Simulation summary

Compound	Space group	Method	Volume [Å³/atom]	observed
MnTe2	Cmce	r²SCAN+rVV10	27.0	MnTe2 (Pa-3): volume = 27.89 Å³/atom (diffraction)